Simulation summary

Q: What does DFT-PBEsol give for Mn2AlSb (space group #4)?
A: The net magnetic moment μ is 1.04 μ_B/atom.

Q: What does SevenNet-l3i5 (machine-learned potential) give for AgCdN (space group P-6m2)?
A: The volume per atom is 18.7 Å³/atom.

Task: estimate the PBE+D3(BJ) result for HfPt2Se6 (space group #164) (+1% uniaxial strain along [1-100]).
Answer: volume per atom 21.6 Å³/atom

Q: What does DFT-PBE give for IrCoNiAl (space group #216)?
A: The heat of formation is -0.32 eV per atom.

Task: estimate the DFT-PBEsol result for KNaTiO3 (space group #15) (+3% uniaxial strain along [010]) (remark: doubtful).
Answer: reciprocal of the direction-averaged inverse hole effective mass 2.342 m_0

Task: estimate the DFT (r2SCAN) result for CsRbZrF6 (space group P-3m1) (-1.5% uniaxial strain along [1-100]).
Answer: volume per atom 18.3 Å³/atom

Q: What does DFT-PBEsol give for In3GaPAs3 (space group #6) (-1.2% biaxial strain in the (100) plane)?
A: The volume per atom is 25.8 Å³/atom.

Task: estimate the DFT-PBE result for TiRu3O8 (space group Immm) (-0.8% biaxial strain in the (001) plane).
Answer: volume per atom 10.6 Å³/atom

Q: What does PBE+D3(BJ) give for WMoS4 (space group #187) (-2.4% biaxial strain in the (0001) plane)?
A: The me* is 0.47 m_0.

Q: What does DFT-PBEsol give for HfZrTi2N4 (space group #47)?
A: The heat of formation is -1.91 eV per atom.

Experimentally, Ni2MnSn (Fm-3m) has a saturation moment per atom of 1.05 μB (L21, spontaneous magnetisation at 4.2 or 5 K).
Q: What does DFT-PBEsol give for full-Heusler Ni2MnSn?
A: The net magnetic moment μ is 1.02 μ_B/atom.

As measured, unstrained GaP (zinc blende, F-43m) has a highest zone-centre phonon of 367.3 cm⁻¹ (300 K, Raman scattering).
Task: estimate the r²SCAN+D4 result for gallium(III) phosphide (GaP) (space group #166) (-1% biaxial strain in the (11-20) plane) (remark: without LO-TO splitting).
Answer: ω_max(Γ) 483 1/cm